Relaxed structures from a DFT study of N on Se's site in Bi2Se3 (R-3m)

They can include metastable forms and reference structures, such as a clean host or a free molecule. Learned potentials proposed many of the starting structures, and made any amorphous part.

A periodic cell (Bi20NSe29, charge -1), relaxed in r2SCAN+rVV10 with forces of up to 0.12 eV/Å left:
50
Lattice="-10.3616 3.5894 0 -4.1447 -4.7858 -9.76 -6.217 -5.9823 9.76" pbc="T T T"
Bi -12.483 -2.36 -7.927
Bi -8.305 -2.362 -7.858
Se -6.184 -3.599 -6.389
Se -10.493 -3.466 -6.359
Se -12.476 0.006 -6.397
Se -14.493 -3.53 -6.302
Se -16.675 -4.8 -3.456
Se -12.439 -4.751 -3.522
Se -8.325 -4.751 -3.526
Se -14.481 -1.175 -3.507
Se -6.197 -1.192 -3.488
Se -10.347 -1.045 -3.388
Bi -14.577 -6.004 -2.043
Bi -6.219 -6.043 -2.001
Bi -10.383 -5.943 -1.984
Bi -12.456 -2.382 -1.911
Bi -8.257 -2.384 -1.898
Bi -4.139 -2.398 -1.924
Bi -10.349 1.246 -1.815
Bi -18.935 -6.063 -1.617
N -10.367 -10.274 -0.211
Se -16.546 -7.147 -0.002
Se -12.482 -7.101 -0.012
Se -8.25 -7.086 -0.013
Se -10.356 -3.559 0.01
Se -14.517 -3.539 -0.016
Se -6.204 -3.549 0.018
Se -12.461 -0.054 0.022
Se -8.249 -0.06 0.035
Se -4.17 0.016 0.023
Bi -10.376 -8.633 1.5
Bi -16.567 -4.77 1.933
Bi -14.48 -1.233 1.923
Bi -6.214 -1.215 1.902
Bi -2.039 -1.179 1.86
Bi -12.37 -4.816 1.978
Bi -8.33 -4.822 1.988
Bi -10.335 -1.212 1.96
Se -10.357 -6.081 3.403
Se -4.007 -2.309 3.43
Se -14.491 -5.958 3.496
Se -6.222 -5.976 3.512
Se -12.424 -2.369 3.518
Se -8.268 -2.368 3.518
Se -10.324 -3.614 6.306
Se -6.228 -3.592 6.324
Se -8.215 -7.181 6.371
Se -14.569 -3.569 6.367
Bi -12.373 -4.739 7.785
Bi -8.015 -4.884 8.156

A periodic cell (Bi20NSe29, charge +1), relaxed in r2SCAN+rVV10:
50
Lattice="-10.3616 3.5894 0 -4.1447 -4.7858 -9.76 -6.217 -5.9823 9.76" pbc="T T T"
Bi -12.445 -2.403 -7.782
Bi -8.268 -2.407 -7.777
Se -10.497 -3.527 -6.268
Se -14.474 -3.634 -6.213
Se -6.223 -3.589 -6.206
Se -12.413 -0.004 -6.246
Se -16.43 -4.714 -3.55
Se -12.338 -4.789 -3.454
Se -8.347 -4.812 -3.463
Se -14.497 -1.204 -3.473
Se -6.219 -1.248 -3.45
Se -10.355 -0.905 -3.323
Bi -6.216 -5.981 -1.976
Bi -14.441 -5.95 -2.004
Bi -10.371 1.84 -1.97
Bi -10.344 -6.037 -1.868
Bi -4.179 -2.465 -1.896
Bi -12.361 -2.296 -1.899
Bi -8.365 -2.316 -1.914
Bi -18.396 -6.036 -1.83
Se -16.526 -7.222 0.028
Se -12.458 -7.239 0.031
Se -8.264 -7.236 0.014
Se -10.363 -3.654 -0.006
Se -14.492 -3.584 0.02
Se -6.255 -3.594 0.064
Se -4.174 -0.06 0.087
Se -12.406 0.004 0.064
Se -8.284 -0.034 0.057
Bi -10.347 -8.417 1.935
Bi -12.475 -4.809 1.905
Bi -8.238 -4.839 1.945
Bi -14.468 -1.223 1.88
Bi -10.367 -1.236 1.937
Bi -6.327 -1.239 1.909
Bi -16.549 -4.797 1.956
Bi -2.1 -1.258 2.079
Se -10.375 -6.134 3.44
Se -14.493 -6 3.512
Se -6.189 -5.999 3.499
Se -8.286 -2.47 3.539
Se -12.429 -2.432 3.467
Se -4.098 -2.383 3.524
Se -8.445 -7.193 6.242
Se -14.393 -3.591 6.204
Se -10.502 -3.573 6.233
Se -6.228 -4.033 6.544
Bi -12.462 -4.831 7.833
Bi -8.547 -4.848 7.968
N -6.213 -5.29 8.085

A periodic cell (Bi20NSe29, atomic moments summing to 0.6 μB), relaxed in r2SCAN+rVV10:
50
Lattice="-10.3616 3.5894 0 -4.1447 -4.7858 -9.76 -6.217 -5.9823 9.76" pbc="T T T"
Bi -12.533 -2.37 -7.838
Bi -8.275 -2.429 -7.757
Se -10.465 -3.547 -6.306
Se -14.464 -3.63 -6.216
Se -6.187 -3.605 -6.199
Se -12.414 -0.016 -6.245
Se -12.333 -4.803 -3.454
Se -8.332 -4.822 -3.471
Se -16.426 -4.712 -3.545
Se -14.49 -1.198 -3.472
Se -6.233 -1.246 -3.449
Se -10.365 -0.94 -3.326
Bi -14.446 -5.951 -1.993
Bi -6.209 -5.982 -1.962
Bi -10.336 -6.056 -1.882
Bi -4.181 -2.455 -1.89
Bi -12.354 -2.302 -1.907
Bi -8.376 -2.323 -1.919
Bi -10.381 1.873 -1.902
Bi -18.404 -6.032 -1.803
Se -16.515 -7.234 0.04
Se -12.436 -7.226 0.033
Se -8.26 -7.235 0.014
Se -10.37 -3.657 0.001
Se -14.499 -3.602 0.024
Se -12.414 0.001 0.048
Se -8.312 -0.027 0.04
Se -6.259 -3.599 0.053
Se -4.178 -0.061 0.096
Bi -10.344 -8.506 1.909
Bi -8.261 -4.852 1.948
Bi -12.464 -4.815 1.924
Bi -14.475 -1.19 1.879
Bi -10.369 -1.242 1.928
Bi -6.31 -1.226 1.933
Bi -16.549 -4.799 1.954
Bi -1.991 -1.216 2.018
Se -10.376 -6.143 3.417
Se -14.501 -6.004 3.522
Se -6.197 -6.001 3.493
Se -8.311 -2.472 3.531
Se -12.44 -2.415 3.468
Se -4.106 -2.378 3.47
Se -14.399 -3.576 6.244
Se -8.453 -7.163 6.268
Se -10.506 -3.576 6.253
Se -6.22 -4.017 6.518
Bi -12.463 -4.83 7.849
Bi -8.536 -4.839 8.005
N -6.214 -5.247 8.089

A periodic cell (Bi20NSe29, charge -1), relaxed in r2SCAN+rVV10:
50
Lattice="-10.3616 3.5894 0 -4.1447 -4.7858 -9.76 -6.217 -5.9823 9.76" pbc="T T T"
Bi -8.261 -2.416 -7.859
Bi -12.422 -2.397 -7.846
Se -14.496 -3.557 -6.278
Se -10.345 -3.556 -6.278
Se -6.167 -3.574 -6.277
Se -12.467 -0.013 -6.273
Se -16.523 -4.767 -3.503
Se -12.477 -4.773 -3.499
Se -8.28 -4.748 -3.514
Se -6.251 -1.271 -3.505
Se -10.433 -1.161 -3.518
N -14.521 -1.189 -2.765
Bi -14.495 -5.998 -1.965
Bi -10.355 -5.935 -1.959
Bi -5.99 -5.822 -2.016
Bi -4.153 -2.668 -2.019
Bi -8.37 -2.375 -1.983
Bi -12.696 -2.238 -2.013
Bi -10.348 1.211 -1.966
Bi -18.603 -5.927 -1.947
Se -20.697 -7.166 -0.017
Se -16.567 -7.202 -0.014
Se -12.421 -7.192 -0.027
Se -8.266 -7.144 -0.024
Se -14.526 -3.634 0.016
Se -10.406 -3.574 0
Se -6.262 -3.554 0.016
Se -12.399 0.024 0.02
Se -8.279 -0.002 0.005
Se -4.136 -0.04 -0.008
Bi -10.33 -8.362 1.886
Bi -16.597 -4.796 1.917
Bi -12.425 -4.801 1.907
Bi -8.312 -4.776 1.883
Bi -14.511 -1.192 1.924
Bi -10.353 -1.197 1.923
Bi -6.203 -1.181 1.921
Bi -2.057 -1.179 1.914
Se -14.514 -5.988 3.452
Se -10.357 -5.984 3.476
Se -6.217 -5.972 3.458
Se -12.436 -2.39 3.465
Se -8.275 -2.383 3.475
Se -4.123 -2.38 3.479
Se -8.27 -7.242 6.245
Se -14.473 -3.585 6.278
Se -10.361 -3.647 6.259
Se -6.212 -3.594 6.281
Bi -12.418 -4.85 7.814
Bi -8.291 -4.846 7.808

A periodic cell (Bi20NSe29, charge +1), relaxed in r2SCAN+rVV10 with forces of up to 0.17 eV/Å left:
50
Lattice="-10.3616 3.5894 0 -4.1447 -4.7858 -9.76 -6.217 -5.9823 9.76" pbc="T T T"
Bi -12.358 -2.352 -7.913
Bi -8.329 -2.377 -7.876
Se -10.396 -3.592 -6.354
Se -6.333 -3.536 -6.384
Se -12.41 -0.003 -6.349
Se -14.999 -1.467 -4.235
Se -16.661 -4.925 -3.577
Se -8.455 -4.862 -3.57
Se -12.572 -4.776 -3.572
Se -6.163 -1.317 -3.548
Se -10.302 -1.235 -3.519
N -13.936 -1.033 -2.763
Bi -6.255 -6.027 -2.283
Bi -18.719 -6.023 -1.954
Bi -14.515 -5.98 -2.015
Bi -10.446 -6.049 -2.013
Bi -8.22 -2.412 -2
Bi -10.319 1.147 -1.986
Bi -3.98 -2.604 -1.945
Bi -12.4 -2.347 -1.918
Se -8.356 -7.201 -0.116
Se -14.504 -3.647 -0.058
Se -8.253 -0.069 -0.07
Se -0.034 -0.031 -0.058
Se -16.77 -7.296 0.026
Se -12.498 -7.212 -0.049
Se -6.19 -3.652 -0.03
Se -12.345 -0.012 0.01
Se -10.267 -3.556 0.136
Se -4.045 -0.107 0.074
Bi -10.336 -8.381 1.842
Bi -14.478 -1.235 1.84
Bi -2.192 -1.111 1.842
Bi -12.464 -4.87 1.893
Bi -8.226 -4.903 1.913
Bi -16.523 -4.762 1.882
Bi -10.316 -1.425 1.86
Bi -6.265 -1.294 1.869
Se -10.337 -6.047 3.441
Se -12.394 -2.463 3.418
Se -4.152 -2.414 3.406
Se -14.529 -5.992 3.467
Se -6.117 -6.032 3.469
Se -8.269 -2.513 3.464
Se -8.226 -7.227 6.226
Se -10.368 -3.651 6.22
Se -14.464 -3.649 6.214
Se -6.254 -3.605 6.208
Bi -12.454 -4.897 7.68
Bi -8.301 -4.85 7.754

A periodic cell (Bi20NSe29, charge +3), relaxed in r2SCAN+rVV10 with forces of up to 0.16 eV/Å left:
50
Lattice="-10.3616 3.5894 0 -4.1447 -4.7858 -9.76 -6.217 -5.9823 9.76" pbc="T T T"
Bi -12.344 -2.371 -7.888
Bi -8.266 -2.368 -7.867
Se -6.182 -3.626 -6.415
Se -10.355 -3.566 -6.307
Se -12.47 -0.022 -6.314
Se -15.101 -2.261 -4.438
Se -16.265 -4.465 -3.691
Se -12.425 -4.816 -3.583
Se -10.425 -1.233 -3.559
Se -8.288 -4.808 -3.455
Se -6.217 -1.277 -3.537
N -14.446 -1.484 -2.916
Bi -14.428 -5.947 -2.082
Bi -4.152 -2.636 -2.104
Bi -18.703 -5.989 -1.978
Bi -10.354 -6.004 -2.036
Bi -12.53 -2.38 -1.99
Bi -8.331 -2.37 -2.004
Bi -10.386 1.146 -2.025
Bi -6.228 -5.906 -1.679
Se -12.47 -7.203 -0.077
Se -8.222 -7.191 -0.071
Se -4.012 -0.238 -0.078
Se -12.422 -0.057 -0.093
Se -14.528 -3.664 0.019
Se -6.182 -3.552 -0.024
Se -8.253 -0.016 -0.035
Se -16.733 -7.302 0.113
Se -10.329 -3.486 0.128
Bi -2.201 -1.204 1.72
Bi -10.365 -1.354 1.819
Bi -10.35 -8.393 1.863
Bi -12.421 -4.86 1.949
Bi -14.479 -1.236 1.906
Bi -6.29 -1.192 1.93
Bi -16.548 -4.785 1.977
Bi -8.262 -4.836 1.984
Se -12.406 -2.427 3.442
Se -4.068 -2.345 3.386
Se -14.481 -6.049 3.494
Se -10.328 -6.037 3.478
Se -6.152 -5.988 3.514
Se -8.291 -2.426 3.476
Se -8.294 -7.256 6.196
Se -14.478 -3.629 6.205
Se -10.383 -3.616 6.212
Se -6.184 -3.57 6.211
Bi -12.497 -4.833 7.717
Bi -8.32 -4.827 7.714
Se -16.43 -2.312 9.548

A periodic cell (Bi20NSe29, atomic moments summing to 0.6 μB), relaxed in r2SCAN+rVV10 with forces of up to 0.13 eV/Å left:
50
Lattice="-10.3616 3.5894 0 -4.1447 -4.7858 -9.76 -6.217 -5.9823 9.76" pbc="T T T"
Se -14.518 -1.223 -9.712
Bi -8.291 -2.351 -7.768
Bi -12.498 -2.332 -7.563
Se -6.185 -3.508 -6.251
Se -10.337 -3.562 -6.244
Se -12.414 0.117 -6.238
Se -14.491 -3.017 -5.456
N -14.505 -2.084 -3.776
Se -8.273 -4.797 -3.555
Se -10.391 -1.202 -3.555
Se -16.644 -4.96 -3.517
Se -12.393 -4.939 -3.484
Se -6.211 -1.182 -3.451
Bi -5.941 -6.041 -2.398
Bi -12.715 -2.405 -2.369
Bi -14.529 -6.055 -1.892
Bi -10.263 -5.95 -1.912
Bi -8.314 -2.381 -1.947
Bi -10.404 1.146 -1.901
Bi -18.694 -6.019 -1.834
Bi -4.129 -2.29 -1.834
Se -14.52 -3.579 -0.063
Se -12.431 -7.168 -0.008
Se -8.207 -7.147 -0.03
Se -6.225 -3.557 -0.026
Se -10.421 -3.44 0.022
Se -4.08 -0.147 -0.04
Se -12.447 0.009 -0.011
Se -8.304 -0.012 -0.004
Se -16.634 -7.219 0.07
Bi -10.31 -8.326 1.872
Bi -16.554 -4.721 1.869
Bi -12.422 -4.75 1.86
Bi -8.311 -4.75 1.855
Bi -14.505 -1.17 1.865
Bi -6.251 -1.222 1.898
Bi -10.393 -1.14 1.92
Bi -1.962 -1.208 2.184
Se -10.364 -5.944 3.433
Se -6.223 -5.939 3.436
Se -12.435 -2.379 3.438
Se -8.318 -2.371 3.447
Se -14.485 -5.967 3.467
Se -4.17 -2.393 3.49
Se -8.296 -7.155 6.309
Se -14.522 -3.605 6.314
Se -10.362 -3.63 6.297
Se -6.192 -3.567 6.315
Bi -12.47 -4.778 7.856
Bi -8.246 -4.759 7.859

A periodic cell (Bi20NSe29, charge +2, atomic moments summing to 0.7 μB), relaxed in r2SCAN+rVV10 with forces of up to 0.18 eV/Å left:
50
Lattice="-10.3616 3.5894 0 -4.1447 -4.7858 -9.76 -6.217 -5.9823 9.76" pbc="T T T"
Bi -12.336 -2.355 -7.925
Bi -8.292 -2.383 -7.837
Se -10.386 -3.597 -6.336
Se -6.28 -3.604 -6.324
Se -12.4 -0.005 -6.343
Se -15.007 -1.763 -4.141
Se -12.544 -4.781 -3.597
Se -6.165 -1.319 -3.565
Se -16.652 -4.874 -3.546
Se -8.438 -4.866 -3.534
Se -10.274 -1.213 -3.538
N -13.863 -0.948 -3.005
Bi -6.392 -6.08 -2.02
Bi -18.713 -6.037 -1.969
Bi -14.499 -5.965 -2.022
Bi -10.474 -6.043 -2.033
Bi -4.016 -2.564 -1.987
Bi -8.22 -2.409 -1.995
Bi -12.373 -2.292 -2.003
Bi -10.317 1.17 -1.98
Se -8.382 -7.227 -0.081
Se -14.506 -3.61 -0.096
Se -6.182 -3.647 -0.059
Se -8.249 -0.057 -0.071
Se -16.718 -7.312 0.041
Se -12.504 -7.214 -0.028
Se -12.369 -0.025 -0.038
Se -10.327 -3.515 0.078
Se -4.032 -0.127 0.078
Bi -10.34 -1.403 1.832
Bi -14.48 -1.234 1.847
Bi -2.181 -1.159 1.823
Bi -10.356 -8.404 1.887
Bi -12.46 -4.86 1.898
Bi -8.245 -4.877 1.923
Bi -16.526 -4.765 1.884
Bi -6.269 -1.27 1.891
Se -10.347 -6.021 3.445
Se -12.401 -2.443 3.419
Se -4.149 -2.413 3.408
Se -14.522 -5.993 3.474
Se -6.146 -6.018 3.461
Se -8.298 -2.492 3.456
Se -8.23 -7.214 6.221
Se -14.457 -3.651 6.201
Se -10.367 -3.638 6.221
Se -6.245 -3.613 6.203
Bi -12.45 -4.882 7.683
Bi -8.3 -4.838 7.755
Se -16.593 -2.413 9.701

A periodic cell (Bi20NSe29, charge +5), relaxed in r2SCAN+rVV10 with forces of up to 0.28 eV/Å left:
50
Lattice="-10.3616 3.5894 0 -4.1447 -4.7858 -9.76 -6.217 -5.9823 9.76" pbc="T T T"
Bi -12.3 -2.325 -8.003
Bi -8.263 -2.329 -7.82
Se -6.224 -3.649 -6.359
Se -10.368 -3.541 -6.353
Se -12.472 -0.036 -6.3
Se -14.538 -2.989 -4.262
Se -16.356 -4.592 -3.66
Se -12.49 -4.748 -3.553
Se -6.199 -1.18 -3.576
Se -8.21 -4.81 -3.477
Se -10.463 -1.258 -3.516
N -14.486 -1.802 -3.021
Bi -18.784 -6.047 -1.968
Bi -10.228 -6.044 -1.972
Bi -8.259 -2.348 -2.038
Bi -4.131 -2.32 -2.008
Bi -10.401 1.164 -2.04
Bi -14.415 -6.028 -1.946
Bi -12.424 -2.339 -1.79
Bi -6.206 -5.902 -1.715
Se -12.437 -7.186 -0.103
Se -8.256 -7.198 -0.122
Se -6.204 -3.556 -0.057
Se -4.062 -0.177 -0.113
Se -12.459 -0.018 -0.098
Se -8.286 0.013 -0.078
Se -16.679 -7.207 0.035
Se -10.399 -3.476 0.028
Se -14.535 -3.651 0.054
Bi -10.367 -1.359 1.807
Bi -2.26 -1.171 1.766
Bi -10.349 -8.412 1.921
Bi -14.494 -1.216 1.898
Bi -6.333 -1.185 1.9
Bi -16.542 -4.77 2.01
Bi -12.444 -4.843 1.968
Bi -8.239 -4.848 1.99
Se -12.413 -2.419 3.431
Se -8.328 -2.426 3.448
Se -4.15 -2.318 3.384
Se -14.51 -6.021 3.534
Se -10.331 -6.027 3.463
Se -6.184 -5.954 3.515
Se -8.313 -7.189 6.176
Se -14.549 -3.602 6.153
Se -10.399 -3.553 6.189
Se -6.184 -3.538 6.173
Bi -8.302 -4.753 7.649
Bi -12.532 -4.76 7.662
Se -6.154 -5.912 9.554

A periodic cell (Bi20NSe29, charge +4, atomic moments summing to 0.7 μB), relaxed in r2SCAN+rVV10 with forces of up to 0.24 eV/Å left:
50
Lattice="-10.3616 3.5894 0 -4.1447 -4.7858 -9.76 -6.217 -5.9823 9.76" pbc="T T T"
Bi -12.305 -2.359 -7.974
Bi -8.268 -2.357 -7.87
Se -6.23 -3.634 -6.394
Se -10.346 -3.555 -6.339
Se -12.471 -0.042 -6.31
Se -14.795 -2.314 -4.4
Se -16.115 -4.323 -3.835
Se -6.21 -1.247 -3.558
Se -12.336 -4.813 -3.547
Se -8.225 -4.822 -3.463
Se -10.442 -1.266 -3.532
N -14.495 -1.484 -2.852
Bi -14.374 -5.937 -2.086
Bi -4.146 -2.53 -2.06
Bi -18.773 -6.033 -1.978
Bi -10.302 -6.047 -2.011
Bi -8.291 -2.374 -2.021
Bi -10.401 1.128 -2.027
Bi -12.476 -2.392 -1.87
Bi -6.226 -5.893 -1.648
Se -12.472 -7.205 -0.109
Se -4.049 -0.228 -0.077
Se -12.453 -0.052 -0.083
Se -8.277 -0.011 -0.06
Se -8.224 -7.229 -0.048
Se -14.519 -3.67 0.04
Se -6.204 -3.562 -0.009
Se -16.697 -7.257 0.053
Se -10.389 -3.49 0.068
Bi -10.381 -1.372 1.815
Bi -2.256 -1.204 1.767
Bi -10.347 -8.403 1.895
Bi -14.494 -1.243 1.917
Bi -6.331 -1.19 1.926
Bi -12.449 -4.875 1.963
Bi -8.256 -4.868 1.998
Bi -16.555 -4.795 1.99
Se -12.415 -2.446 3.446
Se -4.143 -2.343 3.4
Se -14.498 -6.064 3.514
Se -10.342 -6.045 3.481
Se -6.18 -5.99 3.524
Se -8.331 -2.44 3.468
Se -8.322 -7.259 6.196
Se -14.527 -3.633 6.187
Se -10.4 -3.583 6.188
Se -6.218 -3.587 6.179
Bi -12.512 -4.809 7.692
Bi -8.343 -4.801 7.683
Se -16.462 -2.317 9.532

A periodic cell (Bi20NSe29, charge +3), relaxed in r2SCAN+rVV10 with forces of up to 0.10 eV/Å left:
50
Lattice="-10.3616 3.5894 0 -4.1447 -4.7858 -9.76 -6.217 -5.9823 9.76" pbc="T T T"
Bi -12.468 -2.388 -7.828
Bi -8.425 -2.421 -7.836
Se -6.234 -3.752 -6.291
Se -14.494 -3.607 -6.291
Se -10.341 -3.552 -6.23
Se -12.443 -0.059 -6.241
Se -6.879 -4.25 -3.97
Se -12.379 -4.884 -3.496
Se -16.551 -4.76 -3.486
Se -10.297 -1.212 -3.491
Se -6.199 -0.98 -3.476
N -5.354 -4.411 -3.017
Bi -18.7 -6.014 -1.961
Bi -14.523 -6.013 -2.001
Bi -4.362 -2.49 -1.985
Bi -10.437 1.224 -1.956
Bi -10.47 -6.181 -1.908
Bi -12.269 -2.499 -1.922
Bi -8.207 -2.177 -1.942
Bi -6.154 -6.127 -1.719
Se -10.442 -3.555 -0.179
Se -12.308 -7.174 -0.132
Se -8.288 -0.083 -0.082
Se -14.527 -3.571 -0.046
Se -12.468 -0.069 -0.041
Se -4.17 -0.074 -0.011
Se -10.353 3.564 -0.004
Se -16.512 -7.122 0.084
Se -6.27 -3.594 0.137
Se -8.386 -7.249 0.153
Bi -2.095 -1.363 1.836
Bi -10.25 -8.333 1.941
Bi -10.378 -1.219 1.937
Bi -16.552 -4.801 2.009
Bi -12.405 -4.803 2.009
Bi -14.518 -1.187 1.98
Bi -6.207 -1.248 1.968
Bi -8.229 -4.776 2.06
Se -14.475 -5.996 3.508
Se -10.389 -5.983 3.535
Se -12.417 -2.408 3.508
Se -8.294 -2.372 3.526
Se -4.127 -2.402 3.522
Se -6.231 -5.964 3.567
Se -8.386 -7.307 6.226
Se -10.362 -3.616 6.232
Se -6.262 -3.707 6.263
Se -14.525 -3.581 6.267
Bi -8.38 -4.938 7.783
Bi -12.421 -4.663 7.847

A periodic cell (Bi20NSe29, charge +3), relaxed in r2SCAN+rVV10:
50
Lattice="-10.3616 3.5894 0 -4.1447 -4.7858 -9.76 -6.217 -5.9823 9.76" pbc="T T T"
Bi -12.36 -2.457 -7.956
Bi -8.401 -2.386 -7.917
Se -10.372 -3.607 -6.317
Se -6.384 -3.505 -6.324
Se -14.526 -3.145 -6.088
Se -13.672 -1.033 -5.071
Se -16.588 -4.812 -3.513
Se -8.305 -4.755 -3.493
Se -12.479 -4.742 -3.52
Se -6.233 -1.26 -3.544
Se -10.335 -1.184 -3.497
N -13.976 -1.039 -3.282
Bi -4.091 -2.552 -2.122
Bi -12.444 -2.226 -2.056
Bi -18.703 -6.011 -1.987
Bi -14.563 -5.969 -2.041
Bi -10.417 -5.985 -2.021
Bi -8.248 -2.402 -1.972
Bi -6.295 -6.001 -1.897
Bi -10.368 1.262 -1.939
Se -8.179 -7.078 -0.177
Se -16.636 -7.187 -0.088
Se -4.182 -0.103 -0.136
Se -10.37 -10.732 -0.028
Se -6.211 -3.615 -0.031
Se -12.437 0.021 0.012
Se -12.258 -7.232 0.148
Se -14.6 -3.672 0.105
Se -10.378 -3.443 0.125
Se -8.324 0.157 0.126
Bi -8.242 -4.773 1.909
Bi -16.449 -4.698 1.851
Bi -10.371 -1.317 1.918
Bi -6.196 -1.243 1.926
Bi -2.144 -1.129 1.856
Bi -10.55 -8.356 1.999
Bi -12.398 -4.765 2.033
Bi -14.456 -1.133 1.954
Se -14.535 -6.001 3.446
Se -10.355 -5.981 3.504
Se -6.172 -5.975 3.452
Se -12.426 -2.363 3.538
Se -8.269 -2.409 3.472
Se -4.122 -2.342 3.502
Se -8.272 -7.182 6.206
Se -14.545 -3.604 6.221
Se -10.379 -3.595 6.224
Se -6.256 -3.545 6.236
Bi -12.419 -4.789 7.747
Bi -8.328 -4.831 7.797

A periodic cell (Bi20NSe29, charge +1), relaxed in r2SCAN+rVV10:
50
Lattice="-10.3616 3.5894 0 -4.1447 -4.7858 -9.76 -6.217 -5.9823 9.76" pbc="T T T"
Bi -12.344 -2.355 -7.928
Bi -8.305 -2.376 -7.853
Se -10.402 -3.606 -6.349
Se -6.341 -3.556 -6.336
Se -12.402 -0.009 -6.345
Se -15.013 -1.689 -4.105
Se -8.43 -4.883 -3.55
Se -12.553 -4.802 -3.59
Se -6.167 -1.322 -3.572
Se -16.691 -4.936 -3.55
Se -10.275 -1.222 -3.522
N -13.809 -0.9 -2.954
Bi -6.318 -6.112 -2.105
Bi -14.504 -5.977 -2.028
Bi -10.467 -6.031 -2.038
Bi -3.976 -2.564 -2.013
Bi -8.211 -2.431 -2.008
Bi -12.411 -2.278 -1.969
Bi -10.313 1.157 -1.979
Bi -18.731 -6.046 -1.944
Se -8.409 -7.245 -0.06
Se -6.172 -3.664 -0.061
Se -14.508 -3.621 -0.093
Se -8.246 -0.068 -0.08
Se -16.753 -7.302 0.015
Se -12.504 -7.199 -0.029
Se -12.347 -0.011 -0.012
Se -0.054 -0.039 -0.038
Se -10.294 -3.532 0.104
Se -4.037 -0.102 0.102
Bi -10.324 -1.406 1.836
Bi -14.479 -1.229 1.831
Bi -10.354 -8.393 1.869
Bi -12.458 -4.857 1.898
Bi -8.235 -4.887 1.895
Bi -16.534 -4.766 1.87
Bi -6.267 -1.289 1.879
Bi -2.192 -1.112 1.867
Se -10.345 -6.025 3.435
Se -6.13 -6.028 3.448
Se -8.284 -2.512 3.449
Se -12.392 -2.434 3.413
Se -4.167 -2.425 3.415
Se -14.528 -5.973 3.465
Se -8.202 -7.182 6.216
Se -14.456 -3.652 6.214
Se -10.366 -3.649 6.223
Se -6.256 -3.607 6.211
Bi -12.446 -4.896 7.683
Bi -8.292 -4.831 7.77

A periodic cell (Bi20NSe29, charge +1), relaxed in r2SCAN+rVV10:
50
Lattice="-10.3616 3.5894 0 -4.1447 -4.7858 -9.76 -6.217 -5.9823 9.76" pbc="T T T"
Se -4.161 -4.789 -9.7
Bi -8.298 -2.325 -7.741
Bi -12.458 -2.274 -7.564
Se -10.335 -3.541 -6.231
Se -6.194 -3.483 -6.22
Se -12.393 0.137 -6.235
Se -14.487 -3.057 -5.505
N -14.501 -2.116 -3.861
Se -8.286 -4.812 -3.55
Se -16.653 -4.957 -3.503
Se -12.393 -4.956 -3.491
Se -10.379 -1.197 -3.536
Se -6.192 -1.174 -3.44
Bi -5.924 -6.04 -2.452
Bi -12.721 -2.411 -2.43
Bi -14.512 -6.042 -1.892
Bi -10.253 -6.025 -1.942
Bi -8.282 -2.376 -1.948
Bi -10.403 1.149 -1.885
Bi -18.696 -6.03 -1.81
Bi -4.116 -2.251 -1.786
Se -14.515 -3.572 -0.075
Se -12.43 -7.161 -0.001
Se -8.207 -7.141 -0.03
Se -6.231 -3.55 -0.014
Se -10.448 -3.434 0.016
Se -4.062 -0.126 -0.007
Se -12.446 0.02 0.002
Se -8.304 -0.01 0
Se -16.654 -7.219 0.099
Bi -10.405 -1.322 1.8
Bi -10.313 -8.32 1.878
Bi -12.454 -4.783 1.898
Bi -8.272 -4.788 1.878
Bi -16.535 -4.702 1.857
Bi -14.503 -1.157 1.852
Bi -6.27 -1.221 1.905
Bi -2.002 -1.138 2.197
Se -10.359 -5.932 3.444
Se -12.447 -2.394 3.433
Se -8.336 -2.397 3.44
Se -14.508 -5.957 3.505
Se -6.217 -5.937 3.452
Se -4.175 -2.377 3.487
Se -8.295 -7.141 6.324
Se -14.524 -3.593 6.319
Se -10.369 -3.63 6.304
Se -6.182 -3.581 6.292
Bi -12.488 -4.768 7.853
Bi -8.253 -4.756 7.852

A periodic cell (Bi20NSe29, charge +2, atomic moments summing to 0.7 μB), relaxed in r2SCAN+rVV10 with forces of up to 0.27 eV/Å left:
50
Lattice="-10.3616 3.5894 0 -4.1447 -4.7858 -9.76 -6.217 -5.9823 9.76" pbc="T T T"
Bi -12.332 -2.358 -7.905
Bi -8.302 -2.368 -7.837
Se -6.221 -3.579 -6.365
Se -12.393 0.008 -6.351
Se -10.374 -3.585 -6.325
Se -14.975 -1.678 -4.35
Se -16.611 -4.884 -3.558
Se -12.535 -4.786 -3.572
Se -8.424 -4.832 -3.544
Se -6.178 -1.332 -3.549
Se -10.352 -1.218 -3.523
N -14.18 -1.138 -2.769
Bi -6.23 -5.998 -2.156
Bi -18.682 -6.005 -1.973
Bi -14.49 -5.985 -2.016
Bi -10.421 -6.034 -2.029
Bi -4.059 -2.582 -1.958
Bi -8.261 -2.407 -1.987
Bi -10.333 1.17 -1.989
Bi -12.428 -2.325 -1.941
Se -8.252 -7.167 -0.154
Se -14.503 -3.642 -0.059
Se -8.259 -0.051 -0.057
Se -12.482 -7.224 -0.038
Se -6.211 -3.616 -0.032
Se -12.386 -0.032 -0.032
Se -16.715 -7.314 0.059
Se -10.327 -3.519 0.093
Se -4.037 -0.128 0.054
Bi -10.319 -8.393 1.842
Bi -10.342 -1.407 1.849
Bi -2.179 -1.162 1.788
Bi -12.46 -4.868 1.904
Bi -8.236 -4.879 1.919
Bi -16.524 -4.754 1.887
Bi -6.275 -1.27 1.895
Bi -14.491 -1.235 1.857
Se -10.337 -6.037 3.433
Se -12.412 -2.453 3.422
Se -4.133 -2.401 3.404
Se -14.517 -6.003 3.483
Se -6.151 -6.014 3.478
Se -8.3 -2.49 3.464
Se -8.262 -7.245 6.227
Se -10.366 -3.65 6.228
Se -14.468 -3.649 6.206
Se -6.221 -3.607 6.205
Bi -12.465 -4.884 7.689
Bi -8.291 -4.847 7.749
Se -16.575 -2.41 9.692
